DFT results

Ra9Sn4O17 [I-4] was studied in HSE06, where its calculated least direct gap equals 3.29 eV. Within rev-vdW-DF2, TiTa4Mo3Te [P4/nmm] is found to have a formation energy of -0.2 eV/atom. Within PBEsol ΔSCF, scaled to measurement, lanthanum oxide iodide (LaOI) [P4/nmm] is found to have an estimated energy of Ce³⁺'s lowest 4f-5d absorption of 3.31 eV. ordered Mg0.75Zn0.25O [I-43m] (ion: Cu, by: interstitial, directions: 1) was studied in a search for hops corrected in HSE06 (with a learned potential, which alone relaxed some or all structures) (remark: here with no correction for the supercell's size), where its migration barrier for interstitial Cu along the easiest path, by HSE06 equals 1.95 eV. TiIBr [R3m] was studied in HSE06+D3 (remark: the magnetic order is undecided), where its net magnetic moment equals 0.0 μB/atom. The (0001) surface of PrNi5 [P6/mmm] was studied in RPBE, where its adsorption energy of C by RPBE equals 1.91 eV, its adsorption energy of O by RPBE equals -0.81 eV and its adsorption energy of C less that of O by RPBE equals 2.72 eV. Within G₀W₀@r²SCAN, Mg3HfBe2B26 [P-1] is found to have a calculated band gap by G0W0 of 1.18 eV. BiCu15MgZn8Ge7S32 [P-4] was studied in r²SCANh, where its net magnetic moment equals 0.0 μB/atom.